| Compound | Space group | System | Functional | High-frequency relative permittivity | measured |
|---|---|---|---|---|---|
| thenardite (sodium sulfate) | - | r2SCAN-D4 optimized structure | r2SCAN meta-GGA | 2.20 | - |
| double perovskite Ca2InNbO6 | - | - | PBE0 | 4.10 | - |
| rock-salt AgBr | Fm-3m | - | PBE+D3 | 6.15 | electronic permittivity 4.6 (table mostly at 300 K) |
| geikielite (magnesium titanate) | R-3 | - | HSE06+D3 | 4.11 | - |
| orthorhombic indium(I) bromide | Cmcm | - | PBE+D3 | 7.86 | electronic permittivity 6.5 |
| MgGa2S4 | C2/c | - | r2SCAN0 | 4.78 | - |
| B1 rubidium iodide | - | - | PBE+D3 | 2.81 | electronic permittivity 2.59 |
| griceite (lithium fluoride) | - | - | r2SCAN meta-GGA | 1.99 | electronic permittivity 1.92 |
| tetragonal cadmium diphosphide | - | - | r2SCAN+D3 | 8.92 | CdP2 (tetragonal): electronic permittivity 7.7 (single crystal, along c, 300 K, infrared reflectivity oscillator fit) |
| SmNbO4 | C2/c | on the r2SCAN+rVV10 structure | r2SCAN meta-GGA | 4.49 | - |
| SrGa2S4 | Fddd | - | r2SCAN meta-GGA | 4.83 | - |
| orthorhombic bismuth zinc oxyborate | Pba2 | r2SCAN-D4 optimized structure | r2SCAN meta-GGA | 4.29 | - |
| chalcopyrite cadmium tin phosphide | I-42d | - | DFT-LDA | 13.5 | electronic permittivity 10 (chalcopyrite, 300 K, unpolarized, infrared) |
| trigonal Mn4Nb2O9 | P-3c1 | - | BLYP | 7.38 | - |
| Mg2Si | Fm-3m | - | HSE06 hybrid DFT | 12.9 | electronic permittivity 13.3 |
| columbite-(Mn) (manganese niobate) | - | - | HSEsol | 4.90 | - |
| monoclinic Ba3O13V4 | C2/c | r2SCAN-D4 optimized structure | r2SCAN meta-GGA | 3.35 | - |
| scheelite-type calcium tungstate | - | - | DFT (PBEsol) | 3.93 | electronic permittivity 3.75 (scheelite, along c) |
| chalcopyrite cadmium germanium phosphide | I-42d | geometry optimized with r2SCAN | r2SCAN with independent particles and G0W0's gap | 10.1 | electronic permittivity 9.85 (chalcopyrite) |
| monoclinic boron carbide | Cm | - | RPBE | 7.05 | - |
| orthorhombic indium(III) telluride | Imm2 | geometry optimized at the r²SCAN+rVV10 level | r2SCAN+rVV10 with independent particles and HSE06's gap | 9.04 | - |
| NaI | Fm-3m | on the r2SCAN+rVV10 structure | r2SCAN+rVV10 with independent particles and HSE06's gap | 3.42 | electronic permittivity 2.93 |
| rhombohedral KIO3 | R3m | - | DFT (PBEsol) | 4.10 | - |
| CdIn2S4 | Fd-3m | - | DFT (PBEsol) | 7.37 | electronic permittivity 6.5 |
| brown phase BaCuNd2O5 | - | - | revPBE+D3 | 5.51 | - |
| YAG (Y3Al5O12) | Ia-3d | on the r2SCAN structure | r2SCAN with independent particles and HSE06's gap | 3.21 | electronic permittivity 3.5 (garnet) |
| rock-salt AgCl | Fm-3m | - | HSE06 hybrid DFT | 4.09 | electronic permittivity 3.97 (low temperature) |
| α′-NaO5V2 | - | - | DFT (PBE) | 6.86 | electronic permittivity 3.9 (single crystal, along c, 300 K, oscillator fit to infrared reflectivity) |
| chalcopyrite CuGaS2 | I-42d | - | PBE+D3 | 8.58 | electronic permittivity 6.15 (chalcopyrite) |
| LiIO3 | P63 | - | revPBE | 3.18 | electronic permittivity 3.61 (in the basal plane, measured optical dielectric tensor) |
| double perovskite strontium yttrium niobate | - | - | DFT (PBEsol) | 4.65 | - |
| sphalerite (zinc sulfide) | - | - | PBE+D3 | 5.93 | electronic permittivity 5 (zincblende) |